monoclinic NaNiO2 by rVV10 => bulk modulus 117 GPa; vs experimental value: bulk modulus = 119.6 GPa (monoclinic Jahn-Teller distorted layered, 290 K, high-pressure neutron powder diffraction)
orthorhombic SrZrO3 (#62) by hybrid DFT (HSE06) => volume 13.8 Å³/atom; vs experimental value: volume = 13.79 Å³/atom (diffraction)